Calculated properties

r²SCAN run on MnAs3 [Im-3] finished: maximum on-site magnetic moment = 3.56 μ_B, net magnetization = 0.00 T, absolute value of the spin polarization at EF = 0.0 %, ferromagnetic stabilization energy relative to the lowest competing magnetic order = -20 meV per magnetic atom
r²SCAN run on ReTiGe [No. 189] finished: calculated energy gap = 0.00 eV
r²SCAN+rVV10 run on KBaRuO4 [P4/nmm] finished: net magnetization = 0.00 Bohr magnetons per atom
r²SCAN+U run on Fe₂CsO₄ [No. 190] finished: mean atomic volume = 18.4 Å^3/atom
r²SCAN run on TaPaN₃ [No. 63] finished: net magnetization = 0.00 Bohr magnetons per atom
r²SCAN+U run on Li4NiFe3O8 [Cm] finished: net magnetization = 0.00 Bohr magnetons per atom
HSE run on LiRhTiO4 [Pmc21] finished: calculated energy gap = 2.36 eV
r²SCAN run on cesium hexachlororhenate (Cs₂ReCl₆) [No. 225] finished: mean atomic volume = 31.0 Å^3/atom; vs experiment: volume 29.96 Å³/atom (diffraction)